AcPdBi in F4̄3m was studied in r²SCAN+rVV10, where its magnetization M equals 0.00 μ_B/atom.
Within r²SCAN, WO₂ in Pbcn is found to have a magnetization M of 0.00 μ_B/atom.
Within GGA-PBE, C₃N₄ in I4̄2m is found to have a magnetization M of 0.00 μ_B/atom.
La₂ReO₅ in I4/m was studied in r²SCAN, where its magnetization M equals 0.00 μ_B/atom.
Rb2Yb2Pt7 in R-3m was studied in r²SCAN, where its magnetization M equals 0.06 μ_B/atom.
Within r²SCAN, YbThB₄C₄ in P4/m is found to have a magnetization M of 0.00 μ_B/atom.
Li₂PtAl in F4̄3m was studied in r²SCAN, where its magnetization M equals 0.00 μ_B/atom.
Within GGA-PBE, EuO₂H in R3̄m is found to have a magnetization M of 1.50 μ_B/atom.
Within GGA-PBE, Gd₂O₂Te in I4/mmm is found to have a magnetization M of 0.00 μ_B/atom.
Within rev-vdW-DF2, Si3I4Cl4 in C2 is found to have a magnetization M of 0.00 μ_B/atom.
Na6SbSI in F-43m was studied in r²SCAN+rVV10, where its magnetization M equals 0.00 μ_B/atom.
Cs₂NaLaAs₂ in P4̄m2 was studied in r²SCAN, where its magnetization M equals 0.00 μ_B/atom.
Within r²SCAN+rVV10, Gd₂SnI₂ in P3̄m1 is found to have a magnetization M of 0.00 μ_B/atom.
Within r²SCAN, LiScF₄ in P2/c is found to have a magnetization M of 0.00 μ_B/atom.
Within r²SCAN, BaSrRhH₅ in P4/nmm is found to have a magnetization M of 0.00 μ_B/atom.
Within r²SCAN, MnSn3Se4 in R3 is found to have a magnetization M of 0.00 μ_B/atom.
Within r²SCAN, BaCu₃H₅ in I4/mcm is found to have a magnetization M of 0.00 μ_B/atom.
MnCoNiGe in F4̄3m was studied in r²SCAN, where its magnetization M equals 1.49 μ_B/atom. Experiment gives MnCoNiGe (alloy, Fm-3m) a saturation moment per atom of 1.025 μB (5 K, magnetisation isotherm to 50 kOe).
Within r²SCAN, AgBa2GaO5 in P4/mmm is found to have a magnetization M of 0.00 μ_B/atom.
Within r²SCAN+rVV10, Bi₂OClF₃ in P1̄ is found to have a magnetization M of 0.00 μ_B/atom.
Within r²SCAN, LaGa₂(BO₃)₃ in P321 is found to have a magnetization M of 0.00 μ_B/atom.
Within r²SCAN+U+rVV10, Tl₂NiMnCl₆ in P4/mmm is found to have a magnetization M of 0.00 μ_B/atom.
Within r²SCAN, Au₃SbS₃ in R3c is found to have a magnetization M of 0.00 μ_B/atom.
LiTlCoS2 in I-4m2 was studied in r²SCAN, where its magnetization M equals 0.00 μ_B/atom.